Computed values

Within PET-OMat-S (machine-learned potential), rock-salt ScN (space group Fm-3m) (-1.2% uniaxial strain along [110]) is found to have an atomic volume of 11.4 Å³ per atom. Experimentally, unstrained ScN (Fm-3m) has a volume of 10.94 Å³/atom (diffraction).